Simulation summary

PbSrNa2Br6 (R3) / LDA / energy of formation -1.78 eV/atom
Cu3Nb (I4/mmm) / r²SCAN / energy of formation 0.09 eV/atom
Cs2O (P42/mnm) / r²SCAN / energy of formation -1.05 eV/atom; vs lab value: Cs2O (R-3m): formation enthalpy = -345.9 kJ/mol (298 K, thermochemical tables)
Ga2ZnPdCa (I-4m2) / PET-OMat-S (machine-learned potential) / energy of formation -0.52 eV/atom
CdIrF6 (R-3) / r²SCAN / energy of formation -1.98 eV/atom
marcasite-type osmium diphosphide / LAK / energy of formation -0.53 eV/atom; vs lab value: formation enthalpy = -31.5 kcal/mol (298 K)
ZrHf5Mg3N3 (Cm) / PBEsol / energy of formation -0.93 eV/atom
Ga2LaMg (P4/mmm) / optB88-vdW / energy of formation -0.41 eV/atom